Computed values

Crystal, Space group, Case, Functional, Result, experiment
zinc-blende BAs, -, -, "r2SCAN with independent particles and G0W0's gap, at long wavelengths", IPA birefringence Δn(0) in the static limit 0.000; n(0) (IPA) 2.88, "refractive index 3.02 (single crystal, at 778 nm, Brewster angle)"
delafossite AuAlO2, "R-3m, rhombohedral", temperature: 300, r²SCAN, r2SCAN BTE lattice thermal conductivity along c at 300 K 34.98 W/m-K; ratio of lattice thermal conductivity to coefficient of linear thermal expansion at 300 K (r2SCAN) 5.36 MW/m, -
η-Ta2N3, -, -, r²SCAN, current spin polarization P (majority minus minority) 0.00 %; smallest principal value of the plasma frequency tensor 1.78 eV; ωp (maximum over directions) 3.37 eV; ρλ product 24.0 10⁻¹⁶ Ω m²; minimum ρλ over the transport axes 14.2 10⁻¹⁶ Ω m²; ρλ along the worst axis 52.3 10⁻¹⁶ Ω m², -
RbTlAl2O4, Pbca, -, HSE06, theoretical direct gap Eg^dir 3.98 eV, -
NbRu4Ga3(321), "Im-3m, cubic", -, r²SCAN, surface energy per unit area 2.39 J m-2, -
ZnBe2S3, "Cmc2_1, orthorhombic", temperature: 300, Boltzmann equation in r2SCAN, "isotropic average of the lattice thermal conductivity at 300 K at the r2SCAN level 23.9 W/m-K; r2SCAN BTE phonon thermal conductivity κph in the direction of poorest heat conduction at 300 K 21.68 W/m-K; r2SCAN Boltzmann-transport lattice thermal conductivity anisotropy (highest/lowest direction) at 300 K 1.24; average phonon broadening relative to mode frequency at 300 K from the BTE with the r2SCAN functional 0.61 %; relative coherence contribution to the lattice thermal conductivity at 300 K (BTE, r2SCAN) 0.74 %", -
LuYInSbO7, "Imma, orthorhombic", -, HSE06, theoretical direct gap Eg^dir 3.91 eV, -
MgZn3Si3As6S, R3, -, r2SCANh, theoretical bandgap energy 2.32 eV, -
Na3Li2Cu3Ti4O12, "P-62m, hexagonal", -, r2SCAN+U, shear modulus of elasticity 53 GPa; Young's modulus E 137 GPa, -
MgF2, "P4_2/mnm, tetragonal", temperature: 300, "Boltzmann equation in PET-MAD, on a structure that the potential relaxed and DFT didn't", "average κL at 300 K (MLIP, BTE) 22.75 W/m-K; lattice thermal conductivity along the most conductive direction at 300 K from the Boltzmann transport equation with a machine-learned potential 29.86 W/m-K; κL along the lowest-κ direction at 300 K (MLIP, BTE) 19.20 W/m-K; highest-to-lowest directional ratio of lattice thermal conductivity κl at 300 K obtained by solving the BTE with a machine learning potential (MLP) 1.56; average lattice thermal conductivity without isotope scattering at 300 K from the Boltzmann transport equation with a machine-learned interatomic potential 23.10 W/m-K; mode-averaged relative phonon linewidth ⟨Γ/ω⟩ (MLFF + BTE, 300 K) 1.10 %", thermal conductivity 15 W/(m K) (293 K)
Ni7Pd, "P4/mmm, tetragonal", -, PBEsol, "ρel-ph (T = 300 K, lowest-resistivity direction) 2.12 μΩ-cm; mean current spin polarization ⟨P⟩ (e-ph scattering only) 77 %; unsigned mean current spin polarisation with phonon scattering alone 77 %; highest spin polarisation of the phonon-limited conductivity along any direction 78 %", -
Ba7Sr2Al6O18, "Pnnm, orthorhombic", temperature: 600, "Boltzmann equation in PET-MAD, on a structure that the potential relaxed and DFT didn't", "average κL at 600 K (MLIP, BTE) 1.13 W/m-K; lattice thermal conductivity along the most conductive direction at 600 K from the Boltzmann transport equation with a machine-learned potential 1.23 W/m-K; κL along the lowest-κ direction at 600 K (MLIP, BTE) 1.05 W/m-K; highest-to-lowest directional ratio of lattice thermal conductivity κl at 600 K obtained by solving the BTE with a machine learning potential (MLP) 1.18; average lattice thermal conductivity without isotope scattering at 600 K from the Boltzmann transport equation with a machine-learned interatomic potential 1.13 W/m-K; mode-averaged relative phonon linewidth ⟨Γ/ω⟩ (MLFF + BTE, 600 K) 6.70 %", -
LiLa2O2(AsO4), "C2, monoclinic", -, HSE06, theoretical bandgap energy 5.56 eV, -
Ba2InUS6, "P2_1/c, monoclinic", -, derived from Berry phases for the Born charges (r2SCAN), average In BEC 3.47 e, -
CaTiO3, "Pna2_1, orthorhombic", -, r²SCAN, high-frequency dielectric constant ε∞ (r2SCAN) 5.33, CaTiO3 (Pnma): electronic permittivity 6 (from n squared)
ZnBe2Se3, "P3m1, trigonal", "temperature: 300, grain: 20", "Boltzmann equation in PET-MAD, on a structure that the potential relaxed and DFT didn't", "average κL at 300 K (MLIP, BTE) 18.60 W/m-K; average lattice thermal conductivity without isotope scattering at 300 K from the Boltzmann transport equation with a machine-learned interatomic potential 22.31 W/m-K; mode-averaged relative phonon linewidth ⟨Γ/ω⟩ (MLFF + BTE, 300 K) 0.71 %; MLIP-BTE fraction of phonon thermal conductivity arising from intermode tunneling at 300 K 4.05 %; 4-phonon scattering normalised by total scattering for heat-transporting modes at 300 K (phonon Boltzmann equation, MLFF) 8.9 %; Λ50 at 300 K (phonon BTE, MLIP) 68.4 nm", -
ScCd2, P6222, (11-21) surface, r²SCAN, WF 3.95 eV, -
Pt3TiO8, "P-1, triclinic", -, r2SCAN+U, crystallographic density Dx 8.02 g cm⁻³; ΔE vs. competing phases 66 meV per atom, -
Y7Ac8ScO24, "P-1, triclinic", -, r²SCAN, total (electronic + ionic) dielectric constant 32.5, -
Ca4ZrN3, P21/m, "wavelength: 633, thickness: 10", "r2SCAN, from the optical spectrum", "ωp,intra 1.86 eV", -
Ca2Pd6Be, "Fm-3m, cubic", -, r²SCAN, total magnetic moment per atom 0.00 Bohr magnetons per atom, -
monoclinic LiVO3(110), "C2/c, monoclinic", -, r2SCAN+rVV10, ionization potential (IP) 8.63 eV, -
BeTe, "P6_3mc, hexagonal", temperature: 300, Boltzmann equation in r2SCAN, "isotropic average of the lattice thermal conductivity at 300 K at the r2SCAN level 54.3 W/m-K; r2SCAN BTE phonon thermal conductivity κph in the direction of poorest heat conduction at 300 K 44.94 W/m-K; r2SCAN Boltzmann-transport lattice thermal conductivity anisotropy (highest/lowest direction) at 300 K 1.31; average phonon broadening relative to mode frequency at 300 K from the BTE with the r2SCAN functional 0.23 %; relative coherence contribution to the lattice thermal conductivity at 300 K (BTE, r2SCAN) 0.13 %", -
Bi3Mg6InAl2Te6, "P31m, trigonal", -, r2SCAN+rVV10, total magnetic moment per atom 0.00 Bohr magnetons per atom, -